DFT results

Crystal; Symmetry; System; Method; Remark; Result; observed
MnO2; Fd-3m; -; r²SCANh; not the ground state; "calculated widest gap near the Fermi level 2.606 eV; calculated gap between filled and empty levels 2.606 eV; largest spin moment on one atom 2.765 μB"; "MnO2 (phase not stated): band gap = 0.25 eV; MnO2 (rutile, P42/mnm): ordered moment = 2.34 μB (for Mn, neutron scattering)"
cubic TiNi4Au; F-43m, cubic; -; r²SCAN-L; -; density of states within about 0.4 eV of the Fermi level 0.762 states/eV per atom; -
monoclinic Bi2Te2Se; P2_1/m, monoclinic; -; HSE; -; calculated smallest direct gap 0.917 eV; Bi2Te2Se (kawazulite, rhombohedral tetradymite-type, R-3m): band gap = 0.3 eV (single crystal, 295 K, infrared reflectance with Kramers-Kronig analysis)
half-Heusler TaCoSn; F-43m, cubic; -; GGA-PBEsol; -; mean electron mass 1.20 electron masses; -
hexagonal ZrNb3N4; P-6m2, hexagonal; (11-20) surface plane, 7.5 Å film; r²SCAN; -; "mean distance to the nearest neighbour 2.112 Å; distance between the film's outermost nuclei 6.187 Å; shortest distance between two atoms 1.990 Å"; -
Ag4Zn5; I4/mmm; Ni substituting for Zn (next to 4 Ag and 8 Zn), 1 in 15; r²SCAN; -; "lattice constant a 8.241 Å; lattice constant c 4.045 Å; mean distance from the doped site to its 12 nearest neighbours 2.688 Å; change in volume per atom -1.099 %"; -
double perovskite Ca2FeOsO6; P2_1/c, monoclinic; -; PET-OMat-S (machine-learned potential); -; volume 12 Å³ per atom; -
monoclinic In5Al2P4Sb3; Cm, monoclinic; neutral Sb on the In site (SbIn) (site 1 of 5), 42-atom cell; M11; doubtful; "calculated widest gap near the Fermi level 3.966 eV; calculated gap between filled and empty levels 3.966 eV"; -
InGaAl2N4; Pm; neutral Al vacancy (site 3 of 4), 32-atom cell; EV93; doubtful: the cell, or its vacuum, may be too small for this result; "calculated widest gap near the Fermi level 1.265 eV; calculated gap between filled and empty levels 0.391 eV"; -
SrPb2Te2Se; Immm; -; RS-DDH; -; calculated band gap 1.4 eV; -
orthorhombic Sc3S4; Cmmm, orthorhombic; -; SevenNet-0 (machine-learned potential); -; "shear modulus (Hill average) 32.06 GPa; Young's modulus (Hill average) 82.20 GPa; Poisson's ratio (Hill average) 0.282"; -
orthorhombic Ti5Te; Cmmm, orthorhombic; (100) surface plane, 6.0 Å film; GGA-PBEsol; -; work function 3.9 eV; -
trigonal Cs2PbF6; P-3m1, trigonal; (11-20) surface plane, 6.4 Å film; HSE; -; calculated band gap 6.0 eV; -
tetragonal YCuSb2; P4/nmm, tetragonal; (100) surface plane, 6.4 Å film; r²SCAN; -; surface energy 0.9 J/m²; -
YbRu2Si2; -; (100) film, about 8 Å thick, with Au for the outermost Ru; r²SCAN; -; work function 4.3 eV; -
rhombohedral Si6C; R3m, rhombohedral; neutral C on the Si site (CSi) (site 5 of 12), 42-atom cell; GGA-PBEsol; -; density of states within about 0.4 eV of the Fermi level 0.125 states/eV per atom; -
cubic CsBaIrH6; F-43m, cubic; Ni substitutional on Ir (NiIr), 1 in 8; r²SCAN; -; "calculated widest gap near the Fermi level 2.407 eV; calculated gap between filled and empty levels 0.000 eV"; -
trigonal AlGeP; P3m1, trigonal; -; LDA; -; hole mass (harmonic mean over directions) 0.155 m_e; -
Hf6TiC7; R-3m; neutral C vacancy (site 1 of 4), 42-atom cell; r²SCAN; -; density of states within about 0.4 eV of the Fermi level 0.154 states/eV per atom; -
orthorhombic FeCo3Pd3; Imm2, orthorhombic; (100) surface plane, 5.3 Å film; r²SCAN; -; "density of states within about 0.2 eV of the Fermi level 0.664 states/eV per atom; spin polarisation near the Fermi level -58.22 %; largest spin moment on one atom 3.211 μB"; -
Pb5Cd2Se2Te5; Cm; Sb substituting for Te (site 2 of 5), 1 in 15; N12; doubtful: it includes the strain energy of another functional's geometry; substitution energy 1.2 eV; -
monoclinic Ta2S3; P2_1/m, monoclinic; -; GAM; -; density of states within about 0.2 eV of the Fermi level 0.475 states/eV per atom; -
tetragonal Mn2Ga5; P4/mbm, tetragonal; (100) surface plane, 4.3 Å film; BEEF-vdW; -; net moment 0.9 μB per atom; -
tetragonal Ni5Cu; P4/mmm, tetragonal; (101) surface plane, 9.6 Å film; GGA-PBEsol; -; "mean distance to the nearest neighbour 2.392 Å; distance between the film's outermost nuclei 8.521 Å; shortest distance between two atoms 2.328 Å"; -
cubic SrLaAuGe; F-43m, cubic; -; r²SCAN; -; "lattice constant a 7.583 Å; density 7.556 g/cm³; mean distance to the nearest neighbour 3.284 Å; shortest distance between two atoms 3.284 Å"; -
rhombohedral CaZrO3 (calcium zirconium oxide); R3c, rhombohedral; -; GGA-PBEsol; -; energy of formation -3.4 eV per atom; CaZrO3 (Pnma): formation enthalpy = -1766.9 kJ/mol (298 K)
HfTiAu10Zn8; I4/mmm; -; r²SCAN; -; "density 13.98 g/cm³; mean distance to the nearest neighbour 2.745 Å; mean distance from Hf to its 14 nearest neighbours 3.030 Å; mean distance from Ti to its 14 nearest neighbours 3.028 Å"; -
GaAlAsSb; Pmm2; (100) surface, 18.8 Å film; r²SCAN; -; surface energy 0.7 J/m²; -
BiSb5Se3Te6; P3m1; neutral Se interstitial, 45-atom cell, from the pure elements; MACE-MPA-0+D3(BJ) (machine-learned potential); -; defect formation energy 1.1 eV; -
cubic PbF3; Fm-3m, cubic; -; MGGAC; -; mean electron mass 0.51 electron masses; -
Hg3Se2Te; Cc; -; LDA; doubtful: it includes the strain energy of another functional's geometry; energy of formation -0.2 eV per atom; -
NiCuC4N4; -; neutral C on the N site (CN) in a sheet, 20-atom cell; r²SCAN; -; electron affinity 6.0 eV; -